formula, symmetry, method, result, measured
PbCu₂(AsO₄)(OH)₃·2H₂O, "P2₁/c, no. 14", r2SCAN+rVV10, valence-band effective DOS at 300 K 9.9e+20 cm⁻³; separation of the two highest valence bands in the VBM spin channel 0.00 eV, -
KInSbH, "R3m, no. 160", HSE, calculated direct gap Eg^dir 1.54 eV; calculated band gap including spin-orbit coupling 1.28 eV; calculated Eg^dir (with SOC) 1.30 eV, -
Ba₃DyRu₂O₉, "P6₃/mmc, no. 194", r²SCAN, V/N 14.6 Å³/atom, volume = 14.48 Å³/atom (diffraction)
LaCoSi₂, "Cmcm, no. 63", r²SCAN, resistivity–mean free path product along the worst axis 48.9 ×10⁻¹⁶ Ω m², -